Experiment gives In0.25Ga0.75N (alloy, wurtzite, P63mc) a band gap of 2.71 eV (film, spectroscopic ellipsometry).
Task: estimate the DFT-PBEsol result for P_N (next to 2 Ga and 2 In) in Ga3InN4 in Pmm2, #25 (1/16 substitution).
Answer: calculated widest gap in the density of states around EF 0.395 eV and calculated energy separation between the highest filled and lowest empty states 0.395 eV

Task: estimate the MACE-MPA-0 (machine-learned potential) result for Ga2In2PSb3 in Amm2, #38.
Answer: ΔEf -0.14 eV/atom

Q: What does r2SCAN+D3(BJ) give for Zn_Ge in GeS2 in P42/nmc, #137 (1/8 substitution)?
A: The lattice parameter a is 3.455 Å, the lattice parameter c is 11.07 Å, the average distance from the impurity site to the 4 nearest atoms is 2.287 Å and the change in cell volume per atom is -0.678 %.

Task: estimate the r2SCAN+SOC result for TaYN2(10-10) surface in R-3m, #166 (5.6 Å thick film) (remark: doubtful: it includes the strain energy of another functional's geometry).
Answer: surface energy γ 2.11 J m-2

Q: What does DFT-r2SCAN give for a neutral Ti vacancy in Ti2Mo2C3 in R-3m (28-atom cell)?
A: The density of states within about 0.4 eV of the Fermi energy is 0.318 states/eV per atom.

Q: What does r2SCAN+rVV10 give for Cd_i[0] in CdPo in F-43m, #216 (Cd-rich case, periodic cell with 32 atoms)?
A: The defect formation energy is 1.57 eV.

Q: What does PET-OMat-S (machine-learned potential) give for CoIrHfSc in F-43m, #216?
A: The volume is 16.6 Å³/atom.

Q: What does r2SCAN+SOC give for Zn4PtY5 in P4/mmm, #123?
A: The density of states within about 0.2 eV of the Fermi energy is 0.751 states/eV per atom.